Computed values

Formula; Space group; Method; Result; measured
Zr2IrPd5; P4/mmm, #123; DFT (r2SCAN); magnetization M 0.0 μB per atom; -
Mn5AgGe4; Pmm2, #25; DFT (r2SCAN); mean atomic volume 16 A^3/atom; -
Sr2Nb2O5; I4/mmm, #139; DFT (r2SCAN); "maximum on-site magnetic moment 0.26 μ_B; net magnetization 0.00 T; magnitude of the spin polarization at the Fermi level 0.00 %; lowest energy among non-FM spin configurations, referenced to FM -4.7 meV per magnetic atom"; -
MgMnScO4; R3m, #160; r2SCAN+U; heat of formation -3.0 eV/atom; -
In2MoO5; C2/c, #15; r2SCAN+U; heat of formation -1.9 eV/atom; -
Sc2Au3P4; R-3m; r2SCAN+rVV10; mean atomic volume 20 A^3/atom; -
MnCoGa2; R-3m; DFT (r2SCAN); mean atomic volume 14 A^3/atom; MnCoGa2 (Fm-3m): volume = 12.47 Å³/atom (diffraction)
Ti5NiN; P21/m; DFT (r2SCAN); magnetization M 0.0 μB per atom; -